According to PBEsol, rutile germanium dioxide has a calculated smallest direct gap of 1.108 eV. In experiments on it, the band gap is 4.68 eV (rutile, 10 K, optical absorption). According to PBE0@PBE, Pb2BiTaO6 (Pmm2) has a calculated smallest direct gap of 3.220 eV. At the HSE06@PBE level, Ge2SeTe (Pmn21) shows a calculated smallest direct gap of 0.976 eV. At the PBE0 level, Al3As2Sb (I-4m2) shows a calculated smallest direct gap of 2.560 eV. At the PBE level, zinc-blende CdS (F-43m) (at 2 GPa) shows a calculated smallest direct gap of 1.113 eV. In the lab, CdS (cubic, F-43m) at ambient pressure shows a band gap of 2.41 eV. According to HSE06@PBE, Zr3SSe5 (P3m1) has a calculated smallest direct gap of 1.930 eV. According to r²SCAN+rVV10, Sr2Pb2O3S (Fmm2) (+1.6% (001) biaxial strain, out-of-plane dimension fixed) has a calculated smallest direct gap of 0.816 eV. At the LDA level, Sr4As2O (I4/mmm) shows a calculated smallest direct gap of 1.172 eV. At the rev-vdW-DF2 level, PbSnO2 (P4mm) shows a calculated smallest direct gap of 1.889 eV. According to PBE0, TiGe2O6 (C222) has a calculated smallest direct gap of 6.744 eV. According to PBEsol, ordered AgTa0.5Nb0.5O3 (R-3) (+2% strain applied along the [0001] axis) has a calculated smallest direct gap of 1.410 eV. At the PBE0@PBE level, Na4TeO5 (P-1) shows a calculated smallest direct gap of 4.487 eV. At the HSE06 level, lead indium niobate (Amm2) (ε_biax = +1% in the (100) plane) shows a calculated smallest direct gap of 3.933 eV. At the HSE06@PBE level, In2Si3O9 (P63/mcm) shows a calculated smallest direct gap of 4.207 eV. According to HSE06@PBE, silica (P6422) (ε_biax = +1.6% in the (0001) plane) has a calculated smallest direct gap of 7.677 eV. Experimentally, unstrained SiO2 (P42/mnm) has an optical gap of 8.75 eV (single crystal, 290 K, optical absorption threshold). At the GFN1-xTB (tight binding) level, SnSi4C5 (I-4) shows a calculated smallest direct gap of 2.383 eV. According to PBEsol, Pb2ZrTiO6 (I4/m) (+1.2% biaxial strain in the (001) plane) has a calculated smallest direct gap of 2.225 eV. At the GW (G0W0 from PBE) level, wurtzite magnesium oxide (ε_biax = +1% in the (10-10) plane) shows a calculated smallest direct gap of 5.513 eV. Experimentally, unstrained MgO (Fm-3m) has a band gap of 7.7 eV (approximate). At the r²SCAN level, BaCuSeF (P4/nmm) shows a calculated smallest direct gap of 1.675 eV. As measured, it has a band gap of 3.0 eV (optical measurement). At the HSE06@PBE level, PbSi9 (I-4) (applied [110]–[001] shear of +1.8%) shows a calculated smallest direct gap of 1.629 eV. At the PBEsol level, tetragonal zirconia (+2.4% strain applied along the [110] axis) shows a calculated smallest direct gap of 3.880 eV. Measurements on ZrO2 (tetragonal, P42/nmc) find a smallest direct gap of 5.87 eV (film, nanostructure, 5 nm layers in Al2O3 nanolaminate, Al2O3 absorption subtracted, optical transmission and reflection). At the r²SCAN level, Zn4SSeTe2 (P3m1) shows a calculated smallest direct gap of 0.823 eV. According to HSE06, yttrium orthoferrite (R-3) has a calculated smallest direct gap of 3.490 eV and a largest spin moment on one atom of 4.134 μB. Experiment gives YFeO3 (Pnma) a band gap of 2.6 eV (n-type electrode). At the PBEsol level, HfGeO4 (P-4m2) (remark: doubtful) shows a calculated smallest direct gap of 1.151 eV. At the WC level, ordered CdHf0.5Ti0.5O3 (R3) (same cell size and shape as Cd2HfZrO6) shows a calculated smallest direct gap of 2.276 eV. At the PBEsol level, Mg3Cd3SeTe5 (P3m1) (+3.6% biaxial strain in the (10-10) plane, other dimensions held) shows a calculated smallest direct gap of 0.501 eV. At the HSE06@PBE level, zinc metasilicate (C2/m) (ε_biax = -2.4% in the (010) plane) shows a calculated smallest direct gap of 4.890 eV. At the PBEsol level, Ag2Ge2O3 (R-3m) shows a calculated smallest direct gap of 0.610 eV. At the PBE level, HfSnO4 (R-3m) shows a calculated smallest direct gap of 2.526 eV. At the RPBE level, a free-standing 2D crystal of molybdenum disulfide shows a calculated smallest direct gap of 1.612 eV. According to WC, ordered KAgSe0.5Te0.5 (P4mm) has a calculated smallest direct gap of 0.522 eV. At the r²SCAN level, 3C-silicon carbide (F-43m) (+3% strain applied along the [110] axis) shows a calculated smallest direct gap of 4.804 eV. Measurements on unstrained SiC (cubic, F-43m) find a smallest direct gap of 6.0 eV (300 K).